Computed values

HSE06@PBE run on rutile tin dioxide(100) surface, slab thickness = 9.5 Å finished: ionization energy = 9.40 eV; vs lab value: SnO2 (rutile, P42/mnm): ionisation energy = 8.5 eV
LDA run on tetragonal hafnia(100) surface, slab thickness = 8.8 Å finished: mean distance to the nearest neighbour = 2.034 Å, distance between the film's outermost nuclei = 7.193 Å, shortest distance between two atoms = 1.989 Å
GGA-PBE run on fluorite-type SrCl2 in Fm-3m finished: formation energy = -2.57 eV per atom; vs lab value: formation enthalpy = -828.9 kJ/mol (cubic, 298 K)
r²SCAN run on SC16 aluminum arsenide(001) surface, slab thickness = 7.0 Å finished: surface energy = 0.38 J/m²
GGA-PBEsol run on rhombohedral Si₂CGe(112̄0) surface in R3m, slab thickness = 7.0 Å finished: mean distance to the nearest neighbour = 1.996 Å, distance between the film's outermost nuclei = 6.509 Å, shortest distance between two atoms = 1.817 Å
GLLB-SC run on hexagonal boron nitride (BN) in P6̄m2 finished: calculated band gap = 7.25 eV; vs lab value: optical gap = 6.04 eV (deep-UV cryogenic micro-photoluminescence of the exciton)
vdW-DF2 run on trigonal HfNbN₂ in P3̄m1 finished: density of states within about 0.4 eV of the Fermi level = 0.268 states/eV per atom
GGA-PBEsol run on rutile magnesium fluoride in P4₂/mnm finished: lattice constant a = 4.626 Å, lattice constant c = 3.055 Å, density = 3.165 g/cm³, mean distance to the nearest neighbour = 1.984 Å, mean distance from Mg to its 6 nearest neighbours = 1.993 Å; vs lab value: a = 4.623, c = 3.052 Å (diffraction), density = 3.1 g/cm³ (sellaite)
GGA-PBE run on trigonal MnNiSeTe(112̄0) surface in P3m1, slab thickness = 3.9 Å (remark: doubtful) finished: mean distance to the nearest neighbour = 2.464 Å, distance between the film's outermost nuclei = 2.779 Å, shortest distance between two atoms = 2.392 Å
r²SCAN run on orthorhombic ordered Sn₀.₂₅Si₀.₇₅O₂ in Cmmm, neutral V_{O} defect (next to 3 Si), 24-atom simulation cell, with respect to the elemental phases (remark: doubtful: it includes the strain energy of another functional's geometry) finished: formation energy = 6.71 eV
HSE06@PBE run on tetragonal NbNO in I4₁md finished: calculated smallest direct gap = 2.804 eV; vs lab value: NbNO (P21/c): band gap = 2.1 eV (film)
r²SCAN run on rhombohedral ordered In₀.₆Al₀.₄As in R3m finished: lattice constant a = 4.195 Å, lattice constant c = 51.49 Å
PET-MAD-S 1.6 (machine-learned potential) run on CsCl-type cesium hydride(110) surface in Pm3̄m, slab thickness = 16.3 Å finished: surface energy = 0.18 J/m²
HSE06@PBE run on lithium chloride (LiCl), (110)-oriented film, approximately 7 Å thick, with Ag on the outermost Li sites finished: ionization energy = 7.15 eV
r²SCAN run on HfTiGe2Si2 in C2, (100) surface, 6.6 Å film finished: work function = 4.20 eV
GGA-PBE run on monoclinic In₂GaSb₂As(010) surface in Cm, slab thickness = 9.0 Å finished: mean distance to the nearest neighbour = 2.619 Å, distance between the film's outermost nuclei = 7.491 Å, shortest distance between two atoms = 2.451 Å
HSE03 run on rhombohedral ordered AlP₀.₅As₀.₅(112̄0) surface in R3m, slab thickness = 6.0 Å finished: calculated smallest direct gap = 0.813 eV
GGA-PBE run on Ge2Si5C in Pmm2, neutral Si vacancy (site 3 of 3), 32-atom cell, from the pure elements (remark: doubtful: it includes the strain energy of another functional's geometry) finished: formation energy = 2.18 eV
rev-vdW-DF2 run on TiCoSi in Pnma, (001) surface, 6.9 Å film finished: work function = 3.81 eV
GGA-PBEsol run on L12 Cu₃Ag in Pm3̄m, neutral V_{Cu} defect, supercell of 32 atoms, under silver-rich conditions finished: formation energy = 1.01 eV
GGA-PBEsol run on orthorhombic ordered Ge₀.₂₅Si₀.₇₅ in Cmcm, neutral Siᵢ defect, 32-atom host supercell finished: largest shift of a host atom = 0.121 Å
r²SCAN run on monoclinic ordered In₀.₂₅Al₀.₂₅Ga₀.₅As₀.₇₅Sb₀.₂₅ in Cm finished: hole mass (harmonic mean over directions) = 0.116 m_e, highest zone-centre vibration of the computed cell = 348.6 cm⁻¹, energy of mixing from InGa3As3Sb and InAl3As3Sb in the Cm structure = -2.477 meV/atom
LDA run on Si7C5Ge2 in P1, neutral Si vacancy (site 7 of 7), 28-atom cell finished: density of states within about 0.4 eV of the Fermi level = 0.150 states/eV per atom
HSE06 run on monoclinic InSb₃Se₂Te₄ in Pm, nanosheet, 1L (remark: doubtful) finished: ionization energy = 5.04 eV